DFT results

compound  space group  theory  result  experiment
PbSnS2  P21/m  DFT-HSE06  calculated min. direct gap 1.54 eV  -
GdAu3O6  P-3m1  DFT-HSE06  calculated min. direct gap 3.57 eV; calculated band gap with SOC 3.15 eV  -
Na4MgWO6  C2  DFT-HSE06  calculated min. direct gap 5.07 eV  -
K₂Ag₂US₄  C2/m, monoclinic  DFT-HSE06  calculated min. direct gap 2.44 eV; calculated band gap with SOC 2.11 eV  -
CsTlZnSiTe<sub>4</sub>  C2/c, #15  DFT-HSE06  calculated min. direct gap 1.97 eV; calculated band gap with SOC 1.79 eV; density ρ 5.03 g/cm3; signed distance to the hull of all other phases (positive above) 20 meV/atom  -
stishovite (SiO<sub>2</sub>)  -  DFT-HSE06  calculated min. direct gap 7.66 eV  optical gap 8.75 eV (single crystal, 290 K, optical absorption threshold)
TaSbO4  C2/c  DFT-HSE06  calculated min. direct gap 3.76 eV; calculated band gap with SOC 3.64 eV  TaSbO4 (Pna21): band gap 3.7 eV (powder, diffuse reflectance)
LaAlO3  Imma  DFT-HSE06  calculated min. direct gap 5.20 eV  LaAlO3 (perovskite, R-3c): band gap 5.6 eV
KGa<sub>3</sub>Al<sub>2</sub>SnP<sub>6</sub>  P3m1, #156  DFT-HSE06  calculated min. direct gap 1.68 eV; signed distance to the hull of all other phases (positive above) 19 meV/atom  -
Bi<sub>2</sub>O<sub>3</sub>  Pbcn, #60  DFT-HSE06  calculated min. direct gap 3.10 eV; calculated band gap with SOC 2.90 eV; density ρ 8.36 g/cm3; signed distance to the hull of all other phases (positive above) 10 meV/atom  Bi2O3 (monoclinic, P21/c): density 9200 kg/m³; Bi2O3 (α, monoclinic, P21/c): band gap 2.8 eV; Bi2O3 (β, tetragonal, P-421c): band gap 2.58 eV
LaSbSiO<sub>6</sub>  P2<sub>1</sub>/m, #11  DFT-HSE06  calculated min. direct gap 4.40 eV; calculated band gap with SOC 4.36 eV; density ρ 4.86 g/cm3; signed distance to the hull of all other phases (positive above) 93 meV/atom  -
Na2AgAlAs2  Ibam  DFT-HSE06  calculated min. direct gap 1.10 eV; density ρ 4.30 g/cm3; signed distance to the hull of all other phases (positive above) -32 meV/atom  -